First-principles data

formula & symmetry & system & method & remark & result & measured \\
\hline
alpha-Li$_3$N & - & uniaxially strained by -0.5% along [0001] & r2SCAN & - & computed smallest direct gap 1.647 eV & - \\
Na$_2$ZnSnO$_4$ & #20 & - & PBEsol & - & hole conductivity effective mass (directional harmonic mean) 1.265 m_0 & - \\
Heusler FeCo$_2$In & - & +1.5% (001) biaxial strain & PBEsol & - & avg. Fermi velocity v$_F$ 5.434 10⁵ m/s; maximum site-projected spin moment 2.800 μB; energy relative to the unstrained structure 3.359 meV per atom; mean in-plane stress (negative in compression) 2.765 GPa & - \\
TaAl & #123 & - & r2SCAN & - & volume per atom 16.6 Å3/atom & - \\
ordered CdS$_{0.25}$Se$_{0.25}$Te$_{0.5}$ & #156 & - & optB88-vdW & doubtful: the gap is so narrow that the bands may be crossed or inverted & computed smallest direct gap 0.029 eV & - \\
ZnSnPAs & I212121 & - & PET-OMAD-S (machine-learned potential) & - & enthalpy of formation -0.16 eV/atom & - \\
Sc$_2$InN$_3$ & #123 & +4.5% strain along [001], no Poisson relaxation & r2SCAN & - & frequency of the lowest Γ-point optical mode (negative values denote imaginary frequencies) 90.48 1/cm & - \\
HInO2 & Pa-3 & started as Pa-3 & HSE06@PBE & - & computed smallest direct gap 3.491 eV & HInO2 (Pmn21): optical gap 3.7 eV (at an unstated temperature, by diffuse reflectance, on a powder) \\
TiSiC2 & P3m1 & - & HSE06 & - & computed smallest direct gap 2.233 eV & - \\
Ca$_2$ZrSnO$_6$ & #25 & - & PBEsol & - & enthalpy of formation -2.76 eV/atom & - \\
Janus SnSSe & P3m1 & - & HSE03 & - & computed E$_{gap}$ 1.27 eV & SnSSe (alloy, P-3m1): band gap 1.59 eV (nanostructure, diffuse reflectance) \\
Zn$_3$InAlO$_6$ & #160 & - & r2SCAN & - & computed smallest direct gap 1.731 eV & - \\
2H-WTe$_2$ & - & - & rVV10 & - & volume per atom 26.6 Å3/atom & - \\
ordered Ga$_{0.5}$Al$_{0.5}$Sb & #160 & +2% (0001) biaxial strain & LAK & - & computed E$_{gap}$ 0.42 eV & - \\
ordered Ba$_{0.5}$Sr$_{0.5}$Ni$_2$O$_4$ & #59 & - & PBE+U & - & volume per atom 12.8 Å3/atom & - \\
PbSb$_2$Te$_4$ & #119 & under an applied pressure of 3 GPa & PBEsol & - & unit-cell edge length a 6.040 Å; lattice parameter c 11.99 Å; density ρ 7.295 g/cm³; mean distance to the closest neighbouring atom 2.982 Å; mean distance between the antimony site and the 6 closest atoms 3.012 Å & - \\